DFT results

pyrite-type PdSe2, (010) surface, 15.0 Å thick by hybrid DFT (HSE06) → work function 4.89 eV; vs measured: PdSe2 (puckered pentagonal layered, Pbca): work function 4.88 eV (film, 20 layers, Kelvin probe force microscopy)
orthorhombic Cu2InSn (Pmmn, No. 59), (001) surface, 14.2 Å thick by DFT (r2SCAN) → calculated Eg 0.00 eV
monoclinic CsHgFCl2 (P2_1/m, No. 11), (010) surface, 9.0 Å thick by DFT (PBEsol) (remark: doubtful: the cells may differ in a second way, such as a distortion that only some of them made, so their differences needn't come from the stated change) → ionization energy 6.07 eV
chalcopyrite AgInTe2, substitutional Lu on the Ag site, site fraction 1/8 by DFT (r2SCAN) → a 6.565 angstrom, length of lattice vector c 13.05 angstrom, average distance from the dopant site to its 4 nearest neighbors 2.883 angstrom, per-atom volume change ΔV/V0 3.113 %